DFT results

r2SCAN+rVV10 gives Ni3Al2Se6 (space group P-3m1) a volume of 20.0 Å³/atom. r2SCAN+rVV10 gives Cs3NaAu (space group Cmcm) an energy of formation of -0.10 eV/atom. r2SCAN+U, at the excited state's structure predicts that LaLuB2O6 (space group P21/c) has a depth of Ce³⁺'s 5d level below the conduction band of 0.97 eV. G0W0 from r2SCAN gives full-Heusler Fe2TiSi (start: r²SCAN) a least direct gap by G0W0 from r2SCAN of 0.91 eV and an excess of the least direct gap over the band gap by G0W0 from r2SCAN of 0.04 eV. Experimentally, Fe2TiSi (full Heusler L2_1, Fm-3m) has a band gap of 0.4 eV (film, 300 K, optical absorption). r²SCAN predicts that CaWO4 (calcium tungstate) (space group P2/c) has an energy of formation of -2.84 eV/atom. In experiments on CaWO4 (scheelite, I41/a), the formation enthalpy is -1624.2 kJ/mol (298 K). r²SCAN gives Pt4Ga3Ge4 (space group R-3m) an energy of formation of -0.43 eV/atom. r²SCAN predicts that Sc6Hf2WC8 (space group Cm) has a net moment of 0.00 μB/atom. r²SCAN gives HfTi4N6(001) surface (space group Cmcm) a work function of 4.18 eV. r²SCAN gives the (010) surface of ScNi (space group Cmcm) (no spin) a work function of 3.23 eV. r²SCAN predicts that ZrSn3O8(010) surface (space group Cmmm) has a surface energy of 1.19 J/m2. r²SCAN gives the (010) surface of NiPt2 (space group Pnma) a work function of 5.14 eV. r²SCAN gives Mn2Si (space group Cmcm) a density of 5.97 g/cm³, an energy above competing phases of 43 meV/atom, a cohesive energy of 4.01 eV/atom and a states at Fermi level of 0.46 per eV per atom. Experimentally, Mn2Si (phase not stated) has a density of 6.2 g/cm³ (288 K).